DFT results

At the PBE0@PBE level, cotunnite-type CaH2 shows a calculated Eg (direct) of 5.741 eV.

At the HSE06@PBE level, Rb2AgSb (Cmcm) shows a calculated Eg (direct) of 1.855 eV.

At the HSE06@PBE level, MoSSe (P63mc) (+1.6% uniaxial strain along [1-100], other dimensions held) shows a calculated Eg (direct) of 2.111 eV.

At the PBE0@PBE level, GeC (R-3m) (remark: doubtful: differences from other cells or methods may come from unequal k-meshes, smearings or other settings) shows a calculated Eg (direct) of 3.084 eV.

At the GW (G0W0 from PBE) level, perovskite KTaO3 shows a calculated Eg (direct) of 4.045 eV. In experiments on KTaO3 (Pm-3m), the smallest direct gap is 4.35 eV (single crystal, spectroscopic ellipsometry).

According to DFT-LDA, Mo2S2SeTe (P3m1) (-1.2% biaxial strain in the (0001) plane) has a calculated Eg (direct) of 0.770 eV.

According to HSE06 hybrid DFT, Sn5Si7 (P3m1) (-0.8% equibiaxial strain in (10-10)) has a calculated Eg (direct) of 0.253 eV.

According to DFT (PBE), ScGa3Al2As6 (P3m1) has a calculated Eg (direct) of 0.711 eV.

At the HSE06@PBE level, tetragonal GeO2 (shear strain of +1.12% between the [110] and [001] directions) shows a calculated Eg (direct) of 3.431 eV. Experiment gives unstrained GeO2 (rutile, P42/mnm) a band gap of 4.68 eV (10 K, optical absorption).

According to PBE0@PBE, Na6SnWO8 (P2) has a calculated Eg (direct) of 5.227 eV.

According to PBE+D3(BJ), WMoSe2Te2 (P-6m2) (under biaxial strain of +2.4% in the (0001) plane, other dimensions fixed) has a calculated Eg (direct) of 0.636 eV.

At the HSE06 hybrid DFT level, Ga2TeSe (P-6m2) (at 1 gigapascals) shows a calculated Eg (direct) of 0.924 eV. As measured, GaTe0.5Se0.5 (alloy, monoclinic, C2/m) has a band gap of 1.8 eV (nanostructure, photoluminescence).

According to vdW-DF-cx, ScCu3In2O6 (C2/m) (-1.2% equibiaxial strain in (001)) has a calculated Eg (direct) of 1.277 eV.

At the DFT-LDA level, Rb2TeCl3Br3 (R3m) shows a calculated Eg (direct) of 2.376 eV.

At the GLLB-SC level, Mg4SSeTe2 (Pm) (at 0.5 gigapascals) shows a calculated Eg (direct) of 3.551 eV.

According to r2SCAN meta-GGA, ZnTlGaO4 (R3m) (cell parameters taken from ZnTlAlO4) has a calculated Eg (direct) of 0.969 eV.

At the BLYP level, vacancy-ordered double perovskite Cs2PtCl6 shows a calculated Eg (direct) of 1.906 eV. In the lab, Cs2PtCl6 (Fm-3m) shows an optical gap of 2.16 eV (powder).

According to DFT (PBEsol), rutile SnO2 (P4_2/mnm) (-1% equibiaxial strain in (001)) (remark: doubtful) has a calculated Eg (direct) of 1.098 eV. Experimentally, unstrained SnO2 (rutile, P42/mnm) has a band gap of 3.7 eV (0 K).

According to GW (G0W0 from PBE), fluorite CdF2 (Fm-3m) has a calculated Eg (direct) of 6.192 eV. Experiment gives it a smallest direct gap of 8.4 eV.

According to HSE06 hybrid DFT, a sheet of ScSbI6 has a calculated Eg (direct) of 3.092 eV.

At the GW (G0W0 from PBE) level, NaBrF (I4/mmm) shows a calculated Eg (direct) of 3.780 eV.